Calculated properties

| Formula | Space group | System | Functional | Remark | Net moment [μB/atom] | expt. |
|---|---|---|---|---|---|---|
| Mo3CrN4 | C2/m, No. 12 | - | r2SCAN+rVV10 | - | 0.00 | - |
| Sr2HfRuO6 | I4/m | - | vdW-DF | - | 0.20 | - |
| ScNiO3 | P4mm, No. 99 | on the lattice of ScFeO3 | DFT-PBEsol | - | 0.21 | - |
| RhCo6Ni5 | P3m1 | -0.8% uniaxial strain along [0001] | DFT-PBE | - | 1.18 | - |
| C1b MnPtSn | - | +2% biaxial strain in the (111) plane | WC | - | 1.20 | unstrained MnPtSn (F-43m): saturation moment per atom = 1.17 μB (ground state) |
| Sc2CrFeO6 | R3, No. 146 | - | rev-vdW-DF2+U | - | 0.20 | - |
| Hf2ZrCr2N5 | I4/mmm, No. 139 | - | DFT-PBE | - | 0.54 | - |
| GdYN2 | P-6m2, No. 187 | at 15 GPa | AM05+U | - | 1.75 | - |
| La2CoZrO6 | P4/mmm, No. 123 | - | DFT-PBE | - | 0.10 | - |
| ilmenite-type manganese metastannate | R-3, No. 148 | - | AM05 | - | 0.00 | - |
| Sr2RuTaO6 | P4/mmm, No. 123 | -0.8% biaxial strain in the (001) plane | DFT-r2SCAN | - | 0.11 | - |
| tetrataenite (NiFe) | - | - | DFT-PBEsol | - | 1.59 | NiFe (alloy, Fm-3m): saturation moment per atom = 1.64 μB (magnetic induction) |
| Hf2ZrVO8 | C2/m, No. 12 | - | r2SCAN+rVV10 | - | 0.08 | - |
| CoCu2 | I4/mmm, No. 139 | - | DFT-PBE | - | 0.53 | - |
| LuCoGe2O7 | Cmme | - | DFT-r2SCAN | - | 0.00 | - |
| Hf2ZrV | Imm2, No. 44 | - | DFT-PBEsol | - | 0.44 | - |
| VMoN2 | P4/mmm, No. 123 | - | DFT-HSE06 | doubtful | 0.01 | - |
| Cu2CoSiO4 | Pmn21 | - | PBE+U | - | 0.38 | - |
| Ru3Si | Fm-3m, No. 225 | - | DFT-r2SCAN | - | 0.72 | - |
| Y3MnB7 | Cmcm, No. 63 | - | WC | - | 0.02 | - |
| Li3VO3 | Fmm2, No. 42 | - | PBE+U | - | 0.07 | - |
| NdFeAuSi3 | P-6m2 | - | DFT-PBE | - | 0.56 | - |
| manganese monosulfide | R-3m, No. 166 | -2.25% biaxial strain in the (0001) plane | DFT-PBE | - | 0.00 | - |
| FeCoNi2B2 | Fmm2, No. 42 | - | DFT (LDA) | - | 0.33 | - |
| Hg2Mn2N | Cmmm, No. 65 | - | DFT-PBE | - | 0.00 | - |
| Fe2CoNi | Pmmm, No. 47 | -0.5% uniaxial strain along [010] | DFT-PBEsol | - | 1.79 | - |
| TiMn3O6 | R3, No. 146 | - | DFT-PBEsol | - | 0.30 | - |
| NdAlGe | I4_1md, No. 109 | -1.2% biaxial strain in the (001) plane | DFT (LDA) | - | 1.16 | unstrained NdAlGe (LaPtSi-type tetragonal, I41md): saturation moment per atom = 0.9667 μB (single crystal, in a saturating field, 2 K, magnetisation) |
| LaCrCo4 | Immm, No. 71 | - | DFT-PBE | - | 1.16 | - |
| Bi2RuAlO6 | I4/m, No. 87 | - | DFT (LDA) | - | 0.09 | - |
| Mn5Fe5Si6 | Amm2 | - | DFT-PBE | - | 1.28 | - |
| VAg3 | Pm-3m, No. 221 | +1% uniaxial strain along [111] | LAK | - | 0.96 | - |